## orthorhombic cesium sulphate
r2SCAN, harmonic results
remark: without LO-TO splitting
top optical phonon: 1134 cm⁻¹

## villiaumite (sodium fluoride)
BLYP results
remark: without LO-TO splitting
top optical phonon: 221 cm⁻¹
experimental value: highest zone-centre phonon = 250.5 cm⁻¹

## zinc-blende manganous sulfide
revTPSS results
remark: without LO-TO splitting
top optical phonon: 287 cm⁻¹
experimental value: MnS (rock salt, Fm-3m): highest zone-centre phonon = 185 cm⁻¹ (infrared reflectance)

## chalcopyrite zinc tin diphosphide (I-42d, #122)
optB88-vdW results
remark: without LO-TO splitting
top optical phonon: 339 cm⁻¹

## BiCu3S3 (P212121)
optB86b-vdW results
remark: without LO-TO splitting
top optical phonon: 345 cm⁻¹
experimental value: BiCu3S3 (P212121): highest zone-centre phonon = 331 cm⁻¹ (film, Raman)

## NdGaO3 (Pnma)
GGA-PBE results
remark: without LO-TO splitting
top optical phonon: 632 cm⁻¹

## gallium mononitride
r2SCAN+rVV10 results
remark: without LO-TO splitting
top optical phonon: 701 cm⁻¹
experimental value: highest zone-centre phonon = 692 cm⁻¹ (300 K, inelastic x-ray scattering)

## aluminium nitride (F-43m, #216)
GGA-PBEsol results
remark: without LO-TO splitting
top optical phonon: 649 cm⁻¹
experimental value: AlN (F-43m): highest zone-centre phonon = 646 cm⁻¹ (film, infrared spectroscopic ellipsometry)

## rock-salt PbSe (Fm-3m)
vdW-DF2 results
remark: negative for an imaginary frequency, so the structure is unstable in this method; without LO-TO splitting
top optical phonon: -23 cm⁻¹
experimental value: zone-centre TO phonon = 5.4 meV (far-infrared reflection)

## aluminium antimonide
rVV10 results
remark: without LO-TO splitting
top optical phonon: 300 cm⁻¹
experimental value: highest zone-centre phonon = 319 cm⁻¹ (infrared reststrahlen reflectivity)

## scheelite-type barium molybdate(VI)
r2SCANh results
remark: without LO-TO splitting
top optical phonon: 928 cm⁻¹
experimental value: highest zone-centre phonon = 892 cm⁻¹ (spontaneous Raman)

## rock-salt lithium chloride (Fm-3m, #225)
MS2 results
remark: without LO-TO splitting
top optical phonon: 201 cm⁻¹
experimental value: LiCl (Fm-3m): highest zone-centre phonon = 201 cm⁻¹ (film, far-infrared transmission)

## kyawthuite (bismuth antimonate)
PBE+D3 results
remark: without LO-TO splitting
top optical phonon: 724 cm⁻¹
experimental value: highest zone-centre phonon = 783 cm⁻¹ (powder, Raman)

## cubic dimagnesium silicide
r2SCAN0 results
remark: without LO-TO splitting
top optical phonon: 288 cm⁻¹
experimental value: highest zone-centre phonon = 267 cm⁻¹ (at 300 K)

## cubic zirconium(IV) oxide (Fm-3m, #225)
PET-MAD, harmonic, on a structure that the potential relaxed and DFT didn't results
remark: without LO-TO splitting
top optical phonon: 577 cm⁻¹
experimental value: ZrO2 (monoclinic, P21/c): highest zone-centre phonon = 753 cm⁻¹ (powder, Raman spectroscopy)

## rock-salt cobaltous oxide (Fm-3m, #225)
PBE+U results
remark: without LO-TO splitting
top optical phonon: 332 cm⁻¹
experimental value: highest zone-centre phonon = 335.7 cm⁻¹ (rocksalt, paramagnetic, single crystal, 295 K, infrared reflectivity)